crystal  symmetry  system  functional  remark  result  observed
L12 Fe3Ge  -  -  r²SCAN  -  cell volume per atom 12.3 Å^3/atom  Fe3Ge (P63/mmc): volume 12.21 Å³/atom (diffraction)
rhombohedral Sc2In2Al3N7  R3m  -  PET-OMat-S (machine-learned potential)  -  ΔEf -0.92 eV per atom  -
rhombohedral InScO3  R3c  -  SOGGA  doubtful: it includes the strain energy of another functional's geometry  ΔEf -2.57 eV per atom  -
hexagonal NbTiRuC  P-6m2  -  PET-OMAD-S (machine-learned potential)  -  ΔEf -0.51 eV per atom  -
Ca5SSe4  Immm  -  GW (G₀W₀@r2SCAN)  doubtful: differences from other cells or methods may come from unequal k-meshes, smearings or other settings  theoretical direct gap Eg,dir 3.961 eV  -
tetragonal Cs2MgH4  I4/mmm  -1.6% uniaxial strain parallel to [100]  v2-sregTM  -  theoretical direct gap Eg,dir 3.267 eV  -
tetragonal Ti2Ru3RhAl2  P4/mmm  -  PET-OMAD-S (machine-learned potential)  -  second-order elastic constant C44 91.67 GPa; Hill-averaged Poisson ratio 0.275; aggregate compressional wave velocity VP 6.369 km/s; polycrystalline shear wave velocity 3.549 km/s; θD from elastic constants 492.7 K  -
Co4Ni  Immm  +1.2% biaxial strain in the (100) plane  HSE06  -  cell volume per atom 12.0 Å^3/atom  -
tetragonal CdHgZn2Se4  P-42m  -  PET-OMat-S+D3(BJ) (machine-learned potential)  -  cell volume per atom 25.7 Å^3/atom  -
tetragonal MgCdSi2P4  I-4  under biaxial strain of -2.4% in the (001) plane  LDA  -  cell volume per atom 20.2 Å^3/atom  -
NaBeP  P4/nmm  -  r2SCAN+D3(BJ)-ATM  -  static k value 11.5  -
SrMgSi4  P6/mmm  -  r²SCAN  -  cell volume per atom 19.6 Å^3/atom  -
tetragonal RbAgCl2  P4/nmm  -  PBEsol  -  lowest zone-center optical phonon frequency (negative if imaginary) 30.06 1/cm; ⟨ε∞⟩ 3.235; direction-averaged n(0) 1.798; ne − no -0.054  -
tetragonal TaNbSn  I4mm  -  PBEsol+DMFT  -  max. long-lived d moment (PM state) 0.068 μB; largest equal-time local magnetic moment of any d shell 1.732 μB; quasiparticle mass enhancement factor m*/mb 1.055  -
monoclinic WMoSiGe3  Cm  -1% uniaxial strain parallel to [100]  MACE-MPA-0 (machine-learned potential)  -  lowest zone-center optical phonon frequency (negative if imaginary) 124.0 1/cm  -
triclinic ZrTiV2O8  P1  -  MACE-MPA-0 (machine-learned potential)  -  B0 152 GPa  -